formula	space group	system	functional	remark	top zone-centre optical mode [1/cm]	experiment
monoclinic B6N5Sb	No. 8	-	GFN1-xTB (tight binding)	doubtful: it relaxed to a cell whose proportions differ from the given one's by over 8%; without LO-TO splitting	1292	-
marcasite-type RuSb2	-	-	PET-MAD-S 1.6+D3(BJ) (machine-learned potential)	without LO-TO splitting	244	-
orthorhombic SrCuOS	No. 47	-	SevenNet-0 (machine-learned potential)	without LO-TO splitting	382	-
orthorhombic Ga3PAs2	No. 44	fixed In3PAs2 cell	PET-OMat-S (machine-learned potential)	without LO-TO splitting	249	-
wurtzite ZnTe	No. 186	-	PW91	without LO-TO splitting	188	ZnTe (zinc blende, F-43m): highest zone-centre phonon = 177 cm⁻¹ (single crystal, 300 K, off-resonance Raman)
WC-type VN	No. 187	+2% uniaxial strain parallel to [1-100]	SevenNet-l3i5 (machine-learned potential)	without LO-TO splitting	467	-
GaP	-	+2.4% biaxial strain parallel to (001), zero out-of-plane strain	DFT (PBE)	without LO-TO splitting	325	unstrained GaP (zinc blende, F-43m): highest zone-centre phonon = 367.3 cm⁻¹ (300 K, Raman scattering)
B2 TiZn	-	+1.6% (001) biaxial strain	DFT (PBEsol)	without LO-TO splitting	229	-